First-principles data

Calculations on Cu2 Na2 O6 Te1 (C2/m) with DFT-r2SCAN yield a max. atomic spin moment ms of 0.650 Bohr magnetons.
Calculations on Co1 Ni3 Si2 (P21/m) (+1.2% biaxial strain in the (001) plane) with DFT-PBEsol yield a longest center-to-vertex distance in the Si coordination polyhedron of 2.775 Å and a (001) out-of-plane strain of -1.051 %.
Calculations on H1 I1 Se2 Y2 (Pmm2) (+3% biaxial strain in the (010) plane) with PET-MAD-S 1.6 (machine-learned potential) yield a strain energy per atom of 11.30 meV/atom and a mean in-plane normal stress in the tension-positive convention of 2.252 GPa.
Calculations on Co1 Ni2 Pt1 Si4 (Pm) with SevenNet-0 (machine-learned potential) yield an atomic volume of 12.8 A^3/atom.
Calculations on Ge1 Hf5 N8 (I-4) (+1% biaxial strain in the (001) plane) with PET-OMat-S (machine-learned potential) yield a strain energy per atom of 2.094 meV/atom and a mean in-plane normal stress in the tension-positive convention of 2.457 GPa.
Calculations on Al2 La1 O6 Y1 (R32) (+1% uniaxial strain along [0001]) with HSE06@PBE yield a calculated minimum vertical band gap of 6.751 eV.
With DFT-PBEsol, we obtain for a sheet of Fe2S2Se (remark: not the ground state) a workfunction of 5.14 eV.
Calculations on Ga1 Mn3 (Pm) (+1.5% biaxial strain in the (001) plane, other dimensions held) with DFT-PBEsol yield a net spin moment of 0.00 μ_B/atom. In the lab, unstrained Ga1 Mn3 (D0_22, I4/mmm) shows a saturation moment per atom of 0.1 μB.
Calculations on O4 Sc1 Ta1 (Cmc21) (+1.2% uniaxial strain along [100]) with DFT-r2SCAN yield a strain energy per atom of 1.124 meV/atom and a stress along the uniaxial loading direction (positive for tension) of 2.503 GPa.
Calculations on S1 Ti1 (F-43m) with PW91 yield an electronic DOS in a window of about ±0.2 eV centered on the Fermi energy of 1.337 states/eV per atom, an average electron speed at the Fermi level of 2.543 10⁵ m/s, an electron spin polarization in an energy window around EF of 54.94 % and a max. atomic spin moment ms of 0.639 Bohr magnetons.
Calculations on ordered Cs0.5Rb1.5FBr (I4/mmm) with HSE06@PBE yield a calculated electronic band gap of 5.80 eV.
With DFT-PBEsol, we obtain for Fe1 Lu2 Ru1 Si2 (P-4m2) (on the lattice of Ce2RuFeSi2) an electronic DOS in a window of about ±0.2 eV centered on the Fermi energy of 0.781 states/eV per atom.
With DFT-PBE, we obtain for In3Al4P5As2 (Cm) a conduction-band effective mass of 0.11 m₀.
Calculations on S2 Ti1 (P-3m1) with GFN1-xTB (tight binding) (remark: doubtful: it relaxed to a cell whose proportions differ from the given one's by over 8%) yield a bulk modulus B of 47 GPa. Experiment gives it a bulk modulus of 45.9 GPa (by x-ray diffraction under pressure).
Calculations on Mg1 O3 Sn1 (R32) with rigid-ion Morse (force field) yield an atomic volume of 11.4 A^3/atom.
With DFT-PBEsol, we obtain for ordered Ge0.9375Si0.0625 (Pm) (at 1 GPa) an atomic volume of 22.4 A^3/atom.